Simulation summary

- TaSi2C3 (I-4m2): PET-OMat-S (machine-learned potential) C44 55.72 GPa, polycrystalline Poisson's ratio ν (Hill average) 0.330, polycrystalline longitudinal elastic wave velocity vl 6.787 km/s, transverse acoustic velocity vT in polycrystalline form 3.422 km/s, Debye temperature from elastic constants 502.8 K
- rhombohedral Al2InScO6 (R3, rhombohedral): SevenNet-0 (machine-learned potential) C44 80.58 GPa, polycrystalline Poisson's ratio ν (Hill average) 0.284, polycrystalline longitudinal elastic wave velocity vl 7.573 km/s, transverse acoustic velocity vT in polycrystalline form 4.161 km/s, Debye temperature from elastic constants 634.4 K
- B1 ZrN: RPBE C44 114.1 GPa, polycrystalline Poisson's ratio ν (Hill average) 0.252, polycrystalline longitudinal elastic wave velocity vl 7.764 km/s, transverse acoustic velocity vT in polycrystalline form 4.470 km/s, Debye temperature from elastic constants 639.8 K [experiment: C44 = 138 GPa (295 K, neutron scattering), Poisson's ratio = 0.25, Debye temperature = 515 K (B1, calorimetric, computed per mole of metal atoms, not per mole of all atoms, low-temperature specific heat)]
- bcc K: DFT (PBEsol) C44 2.89 GPa, polycrystalline Poisson's ratio ν (Hill average) 0.345 [experiment: C44 = 1.9 GPa (300 K), Poisson's ratio = 0.35 (bcc)]
- trigonal Au6Tl4S5 (P31m, trigonal): PET-OMat-S (machine-learned potential) C44 0.97 GPa, polycrystalline Poisson's ratio ν (Hill average) 0.399, polycrystalline longitudinal elastic wave velocity vl 1.166 km/s, transverse acoustic velocity vT in polycrystalline form 0.478 km/s, Debye temperature from elastic constants 52.22 K
- rhombohedral In4TeSe2S (R3m, rhombohedral): PET-MAD-S 1.6+D3(BJ) (machine-learned potential) C44 10.08 GPa, polycrystalline Poisson's ratio ν (Hill average) 0.275
- rhombohedral Zr3CN (R3m, rhombohedral): PET-OMAD-S (machine-learned potential) C44 63.67 GPa, polycrystalline Poisson's ratio ν (Hill average) 0.269, polycrystalline longitudinal elastic wave velocity vl 6.284 km/s, transverse acoustic velocity vT in polycrystalline form 3.535 km/s, Debye temperature from elastic constants 477.5 K
- Mg2HgPAs (P3m1): PET-OMAD-S (machine-learned potential) C44 24.44 GPa